Calculated properties

With GGA-PBE, we obtain for a (010) surface slab of ordered Hf0.5Ti0.5Si (≈10-Å-thick layer with the outermost Hf substituted by Ta, indices in the ordered crystal's lattice basis) a net spin moment of 0.04 μB/atom.
Calculations on CsCl-type SiCo with r²SCAN yield a net spin moment of 0.47 μB/atom.
With LDA, we obtain for the MnFe2Si(110) surface (space group Fm-3m, cubic) (film thickness 7.7 Å) a net spin moment of 0.51 μB/atom.
In experiments on MnPdGe (P-62m), the net moment is 1.17 μB/atom (at 6 K). With GGA-PBEsol, we obtain for MnPdGe (space group P-62m, hexagonal) a net spin moment of 1.12 μB/atom.
Calculations on the (11-20) surface of CoAg (space group P-6m2) (6.7 Å film) with GGA-PBEsol yield a net spin moment of 0.82 μB/atom.
Calculations on the PtNi2(10-11) surface (space group P-3m1, trigonal) (film thickness 6.4 Å) with GGA-PBE yield a net spin moment of 0.58 μB/atom.
Calculations on YMoSe3 (space group P3m1, trigonal) with PBE+D3(BJ) yield a net spin moment of 0.25 μB/atom.
When LaMnSi (P4/nmm) is measured, the saturation moment per atom is 0.08 μB (PbFCl type). Calculations on LaMnSi (space group P4/nmm, tetragonal) with AM05 yield a net spin moment of 0.58 μB/atom.
In experiments on Ni (Fm-3m), the saturation moment per atom is 0.6 μB (bulk value). With GGA-PBE, we obtain for Ni (space group Fm-3m) a net spin moment of 0.63 μB/atom.
Calculations on the LaMn2Ge2(101) surface (space group I4/mmm, tetragonal) (film thickness 11.3 Å) with LDA yield a net spin moment of 0.90 μB/atom.
With r²SCAN, we obtain for Co3Ir (space group Pm-3m) a net spin moment of 1.73 μB/atom.
With r²SCAN, we obtain for V2AlGaO6 (space group R3, rhombohedral) a net spin moment of 0.40 μB/atom.
Calculations on HfVSe4 (space group C2/m, monoclinic) with GGA-PBE yield a net spin moment of 0.19 μB/atom.
Calculations on the FeCoNi(100) surface (space group I4mm, tetragonal) (film thickness 6.1 Å) with BLYP yield a net spin moment of 1.70 μB/atom.
Calculations on ZrTi2TaVN5 (space group Imm2, orthorhombic) with SCAN yield a net spin moment of 0.20 μB/atom.
As measured, MnPtSb (F-43m) has a saturation moment per atom of 1.33 μB (C1_b half-Heusler). With GGA-PBEsol, we obtain for MnPtSb (space group F-43m) a net spin moment of 1.34 μB/atom.
With HSE, we obtain for the CrF2(010) surface (space group P21/c, monoclinic) (film thickness 4.6 Å) a net spin moment of 1.33 μB/atom.
Calculations on CoCu (space group P2/m, monoclinic) with GGA-PBEsol yield a net spin moment of 0.77 μB/atom.
With LDA (VWN), we obtain for an ultrathin sheet of CdI2-type FeBr2 (space group P-3m1, trigonal) (2 ML) a net spin moment of 1.33 μB/atom.
Calculations on a (110) surface slab of CoSi2 (≈9 Å thick, Si → Ti substitution at the outermost Si sites) with r²SCAN yield a net spin moment of 0.03 μB/atom.
Calculations on the FeBiI(100) surface (space group Pmn21, orthorhombic) (film thickness 5.6 Å) with GGA-PBE yield a net spin moment of 0.71 μB/atom.
Calculations on Zn2Ni2TiSiO8 (space group Imm2, orthorhombic) with PBE+U yield a net spin moment of 0.29 μB/atom.
Calculations on AlFe2Co3 (space group P-3m1, trigonal) with GGA-PBEsol yield a net spin moment of 1.60 μB/atom.
Calculations on the Fe3Co(010) surface (space group Cmmm, orthorhombic) (film thickness 7.9 Å) with GGA-PBEsol yield a net spin moment of 2.36 μB/atom.